First-principles data

- LaZn4In (Cmmm): PBEsol+D3(BJ) (remark: doubtful: it includes the strain energy of another functional's geometry) E_form -0.3 eV per atom
- Li₂Ga (Cmcm, no. 63): PBEsol E_form -0.3 eV per atom; vs measured: formation enthalpy -73.8 kJ/mol (by direct reaction calorimetry)
- Cd₃Se₂Te (P3m1, no. 156): HSE06 E_form -0.7 eV per atom
- Pd2CdZn6 (P-62m): r2SCAN E_form -0.2 eV per atom
- ZrW₅N₆ (P3̄m1, no. 164): rVV10 (remark: doubtful: it includes the strain energy of another functional's geometry) E_form -0.1 eV per atom
- Co₂Si₃Ge (Pn3̄m, no. 224): r2SCAN E_form -0.3 eV per atom
- Al₄NPAs₂ (Pm, no. 6): vdW-DF3-opt2 (remark: doubtful: it includes the strain energy of another functional's geometry) E_form -0.6 eV per atom
- IrPtRu₂Ni₄Si₄ (I4mm, no. 107): vdW-DF-C09 (remark: doubtful: it includes the strain energy of another functional's geometry) E_form -0.5 eV per atom
- Cd₅S₂Te₃ (Imm2, no. 44): MS1 (remark: doubtful: it includes the strain energy of another functional's geometry) E_form -0.5 eV per atom
- Na₂SnMg₂Te₄ (C2/m, no. 12): PBEsol E_form -0.7 eV per atom
- SnPb₃Se₂Te₂ (R3m, no. 160): r2SCAN+rVV10 E_form -0.5 eV per atom
- MgGaInSe2Te2 (C2): PBEsol E_form -0.6 eV per atom
- Ag₂HgI₄ (I4̄2m, no. 121): HSE06 E_form -0.5 eV per atom
- Pd₂B (P6₃/mmc, no. 194): SCAN E_form -0.2 eV per atom
- ZrPtS₂Se₂ (P3m1, no. 156): MS2 (remark: doubtful: it includes the strain energy of another functional's geometry) E_form -0.9 eV per atom
- Hf₃NbPd₈ (Immm, no. 71): HSE06 E_form -0.9 eV per atom